First-principles data

compound	symmetry	case	theory	remark	net moment [μB per atom]	measured
L12 Fe3Pt	Pm-3m, #221	-	DFT-PBEsol	-	2.05	saturation moment per atom = 2.15 μB
AgLiMnS2	I-4m2	on the lattice of AgLiZnS2	DFT (LDA)	-	0.85	-
thortveitite-type manganese(II) pyrovanadate	-	+2% biaxial strain in the (100) plane	DFT-r2SCAN	-	0.91	-
monoclinic Ag3Fe2TaO6	C2/m, #12	-	DFT-r2SCAN	-	0.00	-
orthorhombic VTaO4	Cmmm, #65	-	DFT (LDA)	-	0.32	-
MnSe	R-3m	at 2 GPa	BLYP	-	0.00	-
CaMnF4	I4/mcm	-	r²SCANh	-	0.83	-
tetragonal MnAuAl4	I422, #97	-	SCAN	-	0.43	-
CoPd3	P63/mmc	-	DFT-PBEsol	-	0.78	CoPd3 (phase not stated): saturation moment per atom = 0.85 μB (extrapolated to 0 K and infinite field, magnetic induction)
orthorhombic Li2Co3B2	Pbam, #55	-	DFT-PBE	-	0.00	-
cubic Pt2ReGa	Fm-3m, #225	on the lattice of Pt2MnGa	MS2	-	0.01	-
orthorhombic RhCoAs	Pnma, #62	+3.6% uniaxial strain along [010]	DFT-PBE	-	0.13	-
trigonal LaGdO3 (lanthanum gadolinium oxide)	P3m1, #156	-	DFT-r2SCAN	-	1.40	-
monoclinic Co2InSb	P21, #4	-	DFT-PBE	-	0.37	-
rhombohedral MnCo3Ni	R3m, #160	at 6 GPa	DFT-PBEsol	doubtful	0.82	-
trigonal Cr3NiBi4	P-3m1, #164	on the lattice of Cr3NiSb4	DFT-PBEsol	-	1.06	-
thortveitite-type dimanganese diphosphate	C2/m, #12	-1% biaxial strain in the (100) plane	DFT-HSE06	-	0.91	-
rhombohedral Mn2CoAgSb2	R3m, #160	-3% uniaxial strain along [11-20]	DFT-PBE	-	1.34	-
tetragonal Sr2MnCoO6	P4/mmm, #123	-1.5% biaxial strain in the (110) plane, other dimensions held	DFT-PBE	-	0.53	-
trigonal FeAlNP	P3m1, #156	on the lattice of FeAlNAs	PW91	-	0.97	-
monoclinic K2Mn2Ta4O13	C2/m, #12	-	DFT-r2SCAN	-	0.48	-
Ta2NbMoCo8	P3m1	+1.6% biaxial strain in the (0001) plane	DFT-PBE	doubtful	0.47	-
tetragonal TiReFeNi	P4mm, #99	-	TPSS	-	0.35	-
orthorhombic CoAg	Cmmm, #65	-	DFT-r2SCAN	-	0.96	-
Fe3NiN	Pm-3m	-	DFT-PBE	-	1.60	saturation moment per atom = 1.44 μB
MnCl3 (manganic chloride)	-	atomically thin sheet, on the lattice of TiCl3	DFT (LDA)	-	1.00	-
tetragonal CrNbN2	P4/mmm, #123	spins alternating (100) planes	DFT-PBEsol	-	0.00	-
trigonal GdScO3 (gadolinium scandium oxide)	P3m1, #156	-	r²SCAN+rVV10	-	1.40	-
Fe2PtNi	P3m1	on the lattice of Ru2PtNi	DFT-PBEsol	-	1.61	-
monoclinic Mn2Ge2Se3Te	Pm, #6	-2.4% uniaxial strain along [100], other dimensions held	DFT (LDA)	-	1.16	-
cubic ZnMn2Se4	Fd-3m, #227	+0.5% uniaxial strain along [001]	DFT-PBEsol	-	1.08	-
rhombohedral PbCu3Cr4O12	R-3, #148	-	PBE+U	-	0.25	-